Pb2Ge3C in Cm / r²SCAN / lattice constant a: 13.43 Å / lattice constant b: 4.050 Å / lattice constant c: 5.846 Å / density: 7.428 g/cm³ / mean distance to the nearest neighbour: 2.269 Å / β of the conventional cell: 115.0 °
PdNiAuIn in Pmmm, ε_biax = -3% in the (001) plane, all other strains zero / PBEsol (remark: doubtful) / mean Fermi velocity: 4.393 10⁵ m/s
Mg2SeTe in R3m, -1.2% biaxial strain in the (0001) plane / r²SCAN / lattice constant a: 4.326 Å / lattice constant c: 21.72 Å / density: 3.611 g/cm³ / mean distance to the nearest neighbour: 2.622 Å / shortest distance from Te to its first shell of neighbours: 2.731 Å / longest distance from Te to its first shell of neighbours: 2.787 Å
SnGe7Si4 in P1, under biaxial strain of +1.6% in the (001) plane / r²SCAN / energy relative to the unstrained cell: 6.502 meV/atom / mean in-plane stress, positive in tension: 2.782 GPa
Zn4SeS3Cl4 in P1 / PBEsol (remark: doubtful) / hole mass (harmonic mean over directions): 1.467 m_e
Cd2HgBe2Se5 in R3m / TPSS (remark: doubtful: it includes the strain energy of another functional's geometry) / formation energy: -0.48 eV/atom
Ca2Y4Pt5Au in I4/mmm / PBEsol / formation energy: -1.02 eV/atom
LaTi2Si2C in P4/mmm, constrained to the LaV2Si2C lattice / LDA / density of states within about 0.2 eV of the Fermi level: 0.401 states/eV per atom
Pd5PtCu2 in I4/mmm / EAM (force field) / bulk modulus: 178 GPa
K2SF6 in Fm-3m / PBEsol / formation energy: -2.20 eV/atom
Ti2ZrMo2 in R-3m / r²SCAN / volume: 17.4 Å³/atom
TiAu5 in Cmmm / EAM (force field) / shear modulus (Hill average): 25.50 GPa / Young's modulus (Hill average): 72.42 GPa / Poisson's ratio (Hill average): 0.420 / longitudinal speed of sound in a polycrystal: 3.346 km/s / transverse speed of sound in a polycrystal: 1.244 km/s / elastic Debye temperature: 162.4 K
SrMgZn2F8 in Cmmm, under biaxial strain of +0.8% in the (001) plane / PBEsol / lowest optical phonon at the zone centre (negative if imaginary): 36.66 cm⁻¹ / mean electronic relative permittivity: 2.322 / long-wavelength refractive index (mean over directions): 1.524
Y3FeSb in Pm-3m / PBEsol / density of states within about 0.2 eV of the Fermi level: 1.049 states/eV per atom / shear modulus (Hill average): 26.63 GPa / Young's modulus (Hill average): 69.11 GPa / Poisson's ratio (Hill average): 0.298 / longitudinal speed of sound in a polycrystal: 3.973 km/s / transverse speed of sound in a polycrystal: 2.132 km/s
Li3BrI2 in I4/mmm / HSE06 / calculated band gap: 5.28 eV
CaAl2TiO6 in R-3 / PET-OMat-S (machine-learned potential) / shear modulus (Hill average): 63.19 GPa / Young's modulus (Hill average): 161.5 GPa / elastic constant C11: 308.7 GPa / elastic constant C12: 94.80 GPa / elastic constant C13: 43.02 GPa / elastic constant C33: 173.3 GPa
La6IrO12 in R-3 / PBEsol / volume: 15.6 Å³/atom
Li2O in P42/mnm / HISS / calculated band gap: 6.00 eV; vs experimental value: Li2O (Fm-3m): band gap 8.0 eV (single crystal)
Ca2Cu3Sn in R-3m, constrained to the Ca2Pt3Sn lattice / HSE06 / calculated band gap: 0.00 eV
Te in P3121, -0.5% uniaxial strain along [0001] / PET-OMat-S (machine-learned potential) / volume: 35.2 Å³/atom; vs experimental value: unstrained Te (P3121): volume 34.00 Å³/atom (diffraction)
Sr4PbTe5 in I4/m / r2SCAN+SOC (remark: doubtful: it includes the strain energy of another functional's geometry) / formation energy: -1.70 eV/atom
Na2HgSnSe4 in I-4 / rev-vdW-DF2 / volume: 31.5 Å³/atom
silicon-III, ε_[001] = +1.5%, uniaxial / GFN1-xTB (tight binding) / energy relative to the unstrained cell: 1.577 meV/atom / uniaxial stress, positive in tension: 1.727 GPa
Li2TlAsO4 in I-42m / LDA / mean electron effective mass: 0.77 m_e